First-principles data

## Zr4Co7Ge6 (space group Im-3m, no. 229)
GGA-PBE results
density of states within about 0.4 eV of the Fermi level: 0.476 states/eV per atom

## FeCo2Ni3 (space group C2/m, no. 12), at 10 GPa
PET-OMat-S (machine-learned potential) results
volume: 10.3 Å³ per atom

## body-centered cubic Rb, +3% uniaxial strain along [001], other dimensions held
WC results
computed band gap: 0.00 eV
experiment: unstrained Rb (Im-3m): band gap 0 eV (a metal, no gap)

## WCrO6, two-dimensional (2D) nanosheet
GGA-PBEsol results
remark: doubtful
electron affinity: 7.95 eV

## TaZrGe2 (space group Cmmm, no. 65), at 5 GPa
r²SCAN results
computed band gap: 0.00 eV

## AuLiGa (space group F-43m, no. 216)
MACE-MPA-0 (machine-learned potential) results
formation energy: -0.37 eV per atom

## SnO, two-dimensional (2D) nanosheet, +4.8% uniaxial strain along a shortest lattice vector, other dimensions held
r²SCAN results
computed smallest direct gap: 3.197 eV

## NbMo (space group Cmmm, no. 65), +0.75% shear strain between [010] and [100]
WC results
density of states within about 0.2 eV of the Fermi level: 0.636 states/eV per atom
mean Fermi velocity: 7.545 10⁵ m/s

## PbGe7 (space group Pmm2, no. 25)
GGA-PBE results
density: 5.698 g/cm³
mean distance to the nearest neighbour: 2.534 Å
lattice constant a: 4.166 Å
lattice constant b: 8.402 Å
lattice constant c: 5.958 Å
mean distance from the Pb site to its 4 nearest neighbours: 2.720 Å

## ZrNCl, sheet
GGA-PBEsol results
ionization potential: 6.65 eV

## WMoS4 (space group P-6m2), +1% biaxial strain in the (0001) plane
GW (G₀W₀@PBE) results
computed band gap: 1.24 eV
experiment: unstrained WMoS4 (alloy, P63/mmc): band gap 1.4 eV (photoluminescence at ambient conditions)

## Mo2S3Te, two-dimensional (2D) nanosheet, -1.5% biaxial strain in its plane
r²SCAN results
hole mass (harmonic mean over directions): 4.050 m_e
energy relative to the unstrained cell: 7.284 meV/atom
mean in-plane stress, positive in tension: -2.467 N/m

## Zn2SSe (space group P-4m2), +2.4% biaxial strain in the (110) plane, other dimensions held
PET-OMat-S+D3(BJ) (machine-learned potential) results
energy relative to the unstrained cell: 10.65 meV/atom
mean in-plane stress, positive in tension: 3.214 GPa

## AuTeI (space group P21/c), -3% biaxial strain in the (010) plane
PBE+D3(BJ) results
lattice constant a: 6.832 Å
lattice constant b: 7.819 Å
lattice constant c: 7.199 Å
density: 8.097 g/cm³
mean distance to the nearest neighbour: 2.674 Å
shortest distance from Te to its first shell of neighbours: 2.662 Å
experiment: AuTeI (P21/c): a = 7.313, b = 7.624, c = 7.255 Å (crystal structure determination, on the paper's own axes)

## NiSi (space group Cmmm, no. 65)
GGA-PBE results
density of states within about 0.4 eV of the Fermi level: 0.333 states/eV per atom

## GeBiSbTe4, two-dimensional (2D) nanosheet, -2% biaxial strain in its plane
r2SCAN+rVV10 results
computed band gap: 0.71 eV

## Zr2Sn2S5Se3 (space group Pm, no. 6)
rev-vdW-DF2 results
volume: 24.2 Å³ per atom

## FeCo2Pt (space group P2/m)
GGA-PBEsol results
net magnetic moment: 1.60 μB per atom

## GaAl3N4 (space group Cm, no. 8), -1% biaxial strain in the (001) plane
GGA-PBEsol results
hole mass (harmonic mean over directions): 0.664 m_e
energy relative to the unstrained cell: 2.686 meV/atom
mean in-plane stress, positive in tension: -3.951 GPa

## magnetite (Fe3O4)
GGA-PBE results
remark: doubtful: the average over energy may be far from the value at the Fermi level itself, and can even change the other way
spin polarisation near the Fermi level: -70.00 %

## O3-NaCoO2 (space group R-3m), -1.5% uniaxial strain along [0001]
LDA results
computed smallest direct gap: 0.810 eV

## B3 BeS
r2SCAN+D4 results
Poisson's ratio (Hill average): 0.217
longitudinal speed of sound in a polycrystal: 9.018 km/s
transverse speed of sound in a polycrystal: 5.423 km/s
elastic Debye temperature: 735.5 K

## Ba6In2NF (space group Fm-3m, no. 225), -1.2% uniaxial strain along [001]
PET-MAD-S 1.6 (machine-learned potential) results
volume: 34.2 Å³ per atom

## CdZn3O4 (space group Cm, no. 8), +3.6% biaxial strain in the (001) plane, other dimensions held
GGA-PBEsol results
mean in-plane stress, positive in tension: 8.794 GPa

## HfSnZr2O6Se2 (space group Fmm2, no. 42)
GGA-PBE results
mean electron effective mass: 0.39 electron masses

## WSeS (space group Cm, no. 8), +2% biaxial strain in the (001) plane, other dimensions held
GFN1-xTB (tight binding) results
energy relative to the unstrained cell: 9.672 meV/atom
mean in-plane stress, positive in tension: 4.192 GPa

## HfZr2GeO8 (space group P2/m)
GGA-PBE results
mean distance from the Zr site to its 6 nearest neighbours: 2.105 Å

## In4AsN3 (space group P-43m, no. 215), +2.25% uniaxial strain along [111], other dimensions held
r2SCANh results
remark: doubtful: the k-mesh, or the interpolation on it, may be too coarse
computed smallest direct gap: 0.252 eV

## InGaO3 (space group R3c, no. 161)
HSE06@PBE results
computed smallest direct gap: 3.355 eV
experiment: InGaO3 (β-Ga2O3 type, C2/m): band gap 3.3 eV (approximate)

## GeSi3 (space group R3m, no. 160), at 2 GPa
GFN1-xTB (tight binding) results
lowest optical phonon at the zone centre (negative if imaginary): 75.05 cm⁻¹

## LaCrGe3 (space group P6_3/mmc, no. 194), +1.5% biaxial strain in the (10-10) plane
GGA-PBEsol results
volume: 18.8 Å³ per atom
experiment: unstrained LaCrGe3 (P63/mmc): volume 19.20 Å³/atom (295 K, diffraction)

## MgPdTe4 (space group P2_1/c, no. 14), -1% biaxial strain in the (010) plane
GGA-PBE results
volume: 28.2 Å³ per atom